{"formula": "tetragonal BaIn2Si2", "sg": "P4mm, No. 99", "xc": "DFT-PBE", "calculated band gap [eV]": 0.00}
{"formula": "monoclinic B6N5P", "sg": "Cm, No. 8", "case": "+2.4% biaxial strain in the (001) plane", "xc": "DFT-PBE", "lattice constant a [Å]": 10.26, "lattice constant b [Å]": 2.728, "lattice constant c [Å]": 6.392, "density [g/cm³]": 3.210, "mean distance to the nearest neighbour [Å]": 1.615, "shortest distance from P to its first shell of neighbours [Å]": 1.811}
{"formula": "rhombohedral AlBN2", "sg": "R3m, No. 160", "case": "+2% biaxial strain in the (0001) plane", "xc": "DFT-PBEsol", "volume [Å³/atom]": 8.5}
{"formula": "orthorhombic Mn3CuAu2Sn2", "sg": "Amm2, No. 38", "case": "-1% uniaxial strain along [100]", "xc": "DFT-PBE", "magnetic moment [μB/atom]": 1.26}
{"formula": "hexagonal Hf3Nb2Al3", "sg": "P63/mcm, No. 193", "xc": "PET-OMAD-S (machine-learned potential)", "shear modulus (Hill average) [GPa]": 50.92, "Young's modulus (Hill average) [GPa]": 133.7, "elastic constant C11 [GPa]": 192.9, "elastic constant C12 [GPa]": 103.0, "elastic constant C13 [GPa]": 77.01, "elastic constant C33 [GPa]": 177.2}
{"formula": "monoclinic Y2InN3", "sg": "C2/c, No. 15", "xc": "DFT-PBEsol", "energy relative to the Immm order [meV/atom]": 2.485}
{"formula": "tetragonal HfWO4", "sg": "P4/mmm, No. 123", "xc": "MACE-MPA-0 (machine-learned potential)", "bulk modulus [GPa]": 276}
{"formula": "tetragonal YGaAlN3", "sg": "I4mm, No. 107", "xc": "DFT-PBEsol", "formation energy [eV/atom]": -0.92}
{"formula": "hexagonal Ba3SeTe2", "sg": "P-6m2, No. 187", "case": "on the lattice of Pb3SeTe2", "xc": "MACE-MPA-0 (machine-learned potential)", "elastic constant C44 [GPa]": 49.15}
{"formula": "rutile germanium oxide", "sg": "P42/mnm, No. 136", "case": "+6.75% shear strain between [100] and [001]", "xc": "DFT-PBE", "mean distance to the nearest neighbour [Å]": 1.866, "shortest distance from Ge to its first shell of neighbours [Å]": 1.866, "longest distance from Ge to its first shell of neighbours [Å]": 1.948}
{"formula": "tetragonal Ba2ZrSnO6", "sg": "P4/mmm, No. 123", "case": "P4/mmm order with 33% unlike pairs", "xc": "DFT-PBEsol", "energy relative to the Fm-3m order [meV/atom]": 17.17}
{"formula": "Pt3Pd4NiSi8", "sg": "Pm", "xc": "DFT (LDA)", "lattice constant a [Å]": 5.492, "lattice constant b [Å]": 3.486, "lattice constant c [Å]": 11.85, "density [g/cm³]": 9.478, "mean distance to the nearest neighbour [Å]": 2.386, "β of the conventional cell [°]": 90.09}
{"formula": "tetragonal NbW2", "sg": "I4/mmm, No. 139", "xc": "DFT (LDA)", "density of states within about 0.2 eV of the Fermi level [states/eV per atom]": 0.405, "mean Fermi velocity [10⁵ m/s]": 8.030}
{"formula": "monoclinic ordered Hf0.25Zr0.5Ti0.25N", "sg": "C2, No. 5", "xc": "DFT-r2SCAN", "density of states within about 0.4 eV of the Fermi level [states/eV per atom]": 0.305}
{"formula": "tetragonal ordered PbZr0.5Ti0.5O3", "sg": "P4/mmm, No. 123", "xc": "DFT-PBE", "remark": "doubtful", "hole mass (harmonic mean over directions) [m_e]": 0.464}
{"formula": "tetragonal Ba2SrSn3O9", "sg": "P4/mmm, No. 123", "case": "-1.5% biaxial strain in the (001) plane", "xc": "GLLB-SC", "calculated band gap [eV]": 3.47}
{"formula": "Zr3N2O3", "sg": "Cmcm", "case": "+0.5% uniaxial strain along [001]", "xc": "PBE0@PBE", "calculated smallest direct gap [eV]": 5.200}
{"formula": "hexagonal CsSr2AsCl2", "sg": "P-6m2, No. 187", "xc": "PW91", "formation energy [eV/atom]": -1.74}
{"formula": "tetragonal MnFePtNi5", "sg": "P4/mmm, No. 123", "case": "-1% biaxial strain in the (100) plane", "xc": "DFT-PBEsol", "volume [Å³/atom]": 11.3}
{"formula": "rhombohedral magnesium metatitanate", "sg": "R-3c, No. 167", "xc": "DFT-PBEsol", "calculated smallest direct gap [eV]": 2.421, "experiment": "MgTiO3 (R-3): band gap = 3.7 eV (298 K)"}
{"formula": "rhombohedral CoRu3", "sg": "R-3m, No. 166", "xc": "DFT-PBE", "remark": "doubtful", "density [g/cm³]": 11.50, "mean distance to the nearest neighbour [Å]": 2.601, "lattice constant a [Å]": 2.658, "lattice constant c [Å]": 25.65, "mean distance from the Ru site to its 12 nearest neighbours [Å]": 2.653}
{"formula": "monoclinic SnSi2O6", "sg": "C2/c, No. 15", "xc": "HSE06@PBE", "calculated band gap [eV]": 5.16}
{"formula": "RuCuAl4", "sg": "P4/mmm", "case": "+0.75% biaxial strain in the (110) plane", "xc": "DFT-PBEsol", "strain normal to the (110) plane [%]": -0.770}
{"formula": "MoPb2", "sg": "P6222", "xc": "DFT-r2SCAN", "shear modulus (Hill average) [GPa]": 44.83, "Young's modulus (Hill average) [GPa]": 117.0, "elastic constant C11 [GPa]": 141.0, "elastic constant C12 [GPa]": 61.90, "elastic constant C13 [GPa]": 76.89, "elastic constant C33 [GPa]": 210.0}
{"formula": "tetragonal HfAl", "sg": "P4/mmm, No. 123", "xc": "DFT-r2SCAN", "density of states within about 0.2 eV of the Fermi level [states/eV per atom]": 0.655, "mean Fermi velocity [10⁵ m/s]": 5.640, "shear modulus (Hill average) [GPa]": 70.35, "Young's modulus (Hill average) [GPa]": 176.3, "elastic constant C11 [GPa]": 199.6, "elastic constant C12 [GPa]": 80.92}
{"formula": "monoclinic Ge2COS", "sg": "Cc, No. 9", "case": "+1.5% biaxial strain in the (001) plane", "xc": "PBE0@PBE", "calculated smallest direct gap [eV]": 3.158}
{"formula": "monoclinic ordered KTa0.5Nb0.5O3", "sg": "Pm, No. 6", "case": "-4.5% biaxial strain in the (001) plane, other dimensions held", "xc": "DFT-PBE", "remark": "doubtful", "electron effective mass [m_e]": 0.38}
{"formula": "trigonal In2AlSb3", "sg": "P3m1, No. 156", "case": "+1% uniaxial strain along [11-20]", "xc": "DFT-PBE", "volume [Å³/atom]": 34.8}
{"formula": "orthorhombic mercury(I) tellurite", "sg": "Pma2, No. 28", "xc": "PBE+D3(BJ)", "volume [Å³/atom]": 20.0, "experiment": "volume = 19.69 Å³/atom (diffraction)"}
{"formula": "CeRu2Si2", "sg": "I4/mmm", "case": "-3% uniaxial strain along [100], other dimensions held", "xc": "DFT-PBEsol", "magnetic moment [μB/atom]": 0.00}
{"formula": "low quartz (silicon dioxide)", "xc": "non-SCC DFTB (tight binding)", "volume [Å³/atom]": 12.3, "experiment": "volume = 12.62 Å³/atom (diffraction)"}
{"formula": "AuCuSn2", "sg": "P-6m2", "xc": "PET-OMat-S (machine-learned potential)", "lowest optical phonon at the zone centre (negative if imaginary) [cm⁻¹]": 42.98}